Computed values

Task: estimate the r²SCAN+rVV10 result for K₄CaCr₃F₁₂ (R3̄).
Answer: cell volume per atom 15 A^3/atom

Task: estimate the r²SCAN+rVV10 result for NiMnTe₃ (P3m1).
Answer: cell volume per atom 23 A^3/atom

Task: estimate the r²SCAN+rVV10 result for Ti₂PN (Pbcm).
Answer: cell volume per atom 13 A^3/atom

Q: What does HSE06 give for K₃SrV₃O₃H₉F₂₃ (P3)?
A: The cell volume per atom is 15 A^3/atom.

Q: What does r²SCAN+U give for MnSeO₃ (Pnma)?
A: The cell volume per atom is 12 A^3/atom.
In experiments on it, the volume is 12.33 Å³/atom (diffraction).

Task: estimate the r2SCAN result for NbV2Ga (P42/mmc).
Answer: cell volume per atom 15 A^3/atom

Task: estimate the r2SCAN result for Nb7C2 (R-3m).
Answer: cell volume per atom 16 A^3/atom

Q: What does r²SCAN+U give for Cu₃MgSi₄O₁₂ (Pmc2₁)?
A: The cell volume per atom is 12 A^3/atom.

Task: estimate the r²SCAN+U result for Na₁₄Cu₂Os₇Ta₉O₄₈ (R3̄).
Answer: cell volume per atom 11 A^3/atom

Q: What does r2SCAN give for YNb₃O₆ (P6̄2m)?
A: The cell volume per atom is 13 A^3/atom.

Q: What does r2SCAN give for Hf5C4O (C2/m)?
A: The cell volume per atom is 12 A^3/atom.

Q: What does r²SCAN+U+rVV10 give for CoSbF₆ (P2₁)?
A: The cell volume per atom is 14 A^3/atom.